Computed values

In the lab, HfSiO4 (amorphous) shows a band gap of 6.0 eV. GGA-PBEsol gives HfSiO4 (I41/amd) a calculated energy gap of 5.38 eV.
In the lab, SiO2 (P3221) shows a band gap of 9.0 eV (quartz, approximate). vdW-DF predicts that quartz (SiO2) (P3221) has a calculated energy gap of 5.76 eV.
HSE06@PBE predicts that AlGaIn2N4(11-20) (P3m1) (8.4 Å slab) has a calculated energy gap of 1.75 eV.
When bulk Mo (Im-3m) is measured, the band gap is 0 eV (a metal, no gap). GGA-PBEsol predicts that body-centered cubic Mo(1 1 0) (19.8 Å slab) has a calculated energy gap of 0.00 eV.